Calculated properties

crystal & space group & case & experimental value & method & remark & result \\
\hline
Li3Bi2PS6 & P-3m1 & - & - & LDA & doubtful: it includes the strain energy of another functional's geometry & ΔEf -0.73 eV/atom \\
ordered Cd0.6Hg0.4S0.6Se0.4 & R3m & - & - & Stillinger-Weber (force field) & - & elastic stiffness c44 26.85 GPa; Hill-averaged Poisson ratio 0.282; speed of sound (longitudinal, polycrystalline) 3.958 km s⁻¹; S-wave velocity of the polycrystalline material 2.181 km s⁻¹; elastic Debye temperature θD 244.0 K \\
RhCo & P-6m2 & - & - & MS2 & - & DOS within ~0.2 eV of EF 0.893 states/eV per atom; average vF 4.157 10⁵ m/s; near-EF spin polarization -35.56 %; maximum spin magnetic moment on a single atom 2.071 Bohr magnetons \\
Ba3Cu2As4 & C2/m & - & - & PET-OMat-S (machine-learned potential) & - & cell volume per atom 28.0 Å³/atom \\
HfSSe & - & nanosheet & - & HSE & - & ionization energy 6.42 eV \\
ordered CuAl0.5Ga0.5O2 & P-3m1 & - & - & PBE+U & - & B0 153 GPa \\
TaSiC2 & P3m1 & P3m1 order with 12% unlike pairs & - & RPBE & - & DOS within ~0.4 eV of EF 0.234 states/eV per atom \\
Mg4PbP2Sb2 & P4/mmm & - & - & r²SCAN & - & density 4.197 g/cm^3; mean nearest-neighbour distance 2.679 Å; a 4.546 Å; lattice parameter c 11.68 Å; mean first-shell distance at the Sb site 3.028 Å \\
Nb2CoAl & F-43m & - & - & MACE-MPA-0 (machine-learned potential) & - & ΔEf -0.02 eV/atom \\
ordered SnS1.25Se0.75 & P3m1 & - & SnS1.25Se0.75 (alloy, P-3m1): optical gap = 1.71 eV (300 K, piezoreflectance) & PBE+D3(BJ) & - & calculated smallest valence-to-conduction band gap at the same k-point 0.945 eV \\
ordered Mg0.6Zn0.4O & R-3m & - & - & GGA-PBEsol & - & a 3.001 Å; lattice parameter c 36.55 Å; density 4.958 g/cm^3; mean nearest-neighbour distance 2.108 Å \\
La2AuZn & P4/mmm & +1.6% biaxial strain in the (001) plane & - & GGA-PBE & doubtful & strain energy per atom 3.289 meV per atom \\
InAl2N3 & Cmc21 & +1.5% uniaxial strain along [001] & - & PET-OMat-S (machine-learned potential) & - & cell volume per atom 12.3 Å³/atom \\
YLuTa2O8 & P2 & -1.2% biaxial strain in the (010) plane & - & r²SCAN & - & average electron effective mass 1.81 m₀ \\
Sr2ZrSnO6 & C2/m & - & - & GGA-PBE & doubtful & reciprocal of the direction-averaged inverse hole effective mass 2.181 m₀ \\
Cs2SnCl3I3 & R3m & - & - & SevenNet-l3i5+D3(BJ) (machine-learned potential) & - & lowest zone-center optical phonon frequency (negative if imaginary) 13.09 cm-1 \\
rock salt scandium mononitride & Fm-3m & - & - & PW91 & - & modulus of rigidity (Hill average) 156.8 GPa; modulus of elasticity (Hill average) 373.7 GPa; elastic stiffness c11 393.1 GPa; elastic stiffness c12 106.2 GPa; elastic stiffness c44 166.5 GPa; Hill-averaged Poisson ratio 0.191 \\
α-HFeO2 & - & +0.5% uniaxial strain along [100] & unstrained HFeO2 (Pnma): volume = 8.63 Å³/atom (273 K, diffraction) & MACE-MPA-0 (machine-learned potential) & - & cell volume per atom 9.2 Å³/atom \\
ordered CoGe0.25Si0.75 & P2_1 & - & - & r²SCAN & - & ΔEf -0.32 eV/atom \\
ordered GaTe0.25Se0.75 & P3m1 & -1.5% uniaxial strain along [1-100] & - & HSE06@PBE & - & calculated smallest valence-to-conduction band gap at the same k-point 1.129 eV \\
wurtzite beryllia & - & - & band gap = 10.6 eV (wurtzite) & GW (G0W0 from PBE) & - & calculated smallest valence-to-conduction band gap at the same k-point 10.19 eV \\
Ca3Zr2O7 & I4/mmm & - & - & SevenNet-l3i5 (machine-learned potential) & - & lowest zone-center optical phonon frequency (negative if imaginary) -158.5 cm-1 \\
lead(II) chloride (PbCl2) & - & nanosheet, +1% uniaxial strain along a shortest lattice vector, other dimensions held & - & RPBE & - & calculated band gap 3.18 eV \\
antimony(III) oxide (Sb2O3) & Fdd2 & - & - & r²SCAN & doubtful & average electron effective mass 1.12 m₀ \\